r2SCAN predicts that CaH2 in Fm-3m has a calculated bandgap energy of 0.56 eV.

HSE06 gives Li2PbO3 in C2/c a calculated bandgap energy of 2.29 eV.

r²SCAN+U predicts that CsCeMnO3 in Cmcm has a calculated bandgap energy of 1.07 eV.

r2SCAN predicts that NaSrP in P-62m has a calculated bandgap energy of 1.78 eV.

HSE06 predicts that Li4Sr3Si2N6 in C2/m has a calculated bandgap energy of 3.21 eV.

r2SCAN predicts that CrB-type ScSi has a calculated bandgap energy of 0.00 eV. In the lab, ScSi (Cmcm) shows a band gap of 0 eV (metallic, no gap).

r²SCAN+rVV10 predicts that SiSe in Cmc2_1 has a calculated bandgap energy of 0.62 eV.

r2SCAN predicts that MoTe in P6_3/m has a calculated bandgap energy of 0.00 eV.

HSE06 predicts that Rb2KSbF6 in Fm-3m has a calculated bandgap energy of 5.22 eV.

HSE06 predicts that CsBO2 in R-3c has a calculated bandgap energy of 5.51 eV.

r2SCAN gives Mg2TeSe in R3m a calculated bandgap energy of 2.38 eV.

HSE06+D3 gives Hg5Te4S in R3m a calculated bandgap energy of 0.00 eV.

r2SCAN predicts that Ag3SbO4 in P-3m1 has a calculated bandgap energy of 0.00 eV.

G0W0 with spin-orbit coupling predicts that SrZrO3 in Pnma has a calculated bandgap energy of 5.89 eV.

r2SCAN predicts that Hf2P in I4/mcm has a calculated bandgap energy of 0.00 eV.

r2SCAN gives Mn2RuGa in F-43m a calculated bandgap energy of 0.00 eV.

vdW-DF3-opt2 predicts that 1T-TiTe2 has a calculated bandgap energy of 0.00 eV. When TiTe2 (P-3m1) is measured, the band gap is 0 eV (metallic, no gap).

HSE06 predicts that BaMg2Si2O7 in C2/c has a calculated bandgap energy of 6.47 eV.

HSE06 predicts that KPt2S3 in R-3m has a calculated bandgap energy of 2.12 eV.

r2SCAN predicts that Y2TeS in R3m has a calculated bandgap energy of 0.00 eV.

r²SCAN+D4 predicts that C6ON4 in P21/c has a calculated bandgap energy of 4.82 eV.

HSE06 with spin-orbit coupling predicts that chalcopyrite MgSnAs2 in I-42d has a calculated bandgap energy of 1.22 eV.

HSE06 predicts that palmierite-type Ba3Nb2O8 has a calculated bandgap energy of 6.19 eV.

GW (G0W0@HSE06) gives corundum (Al2O3) a calculated bandgap energy of 10.00 eV. When it is measured, the band gap is 8.8 eV (α (sapphire)).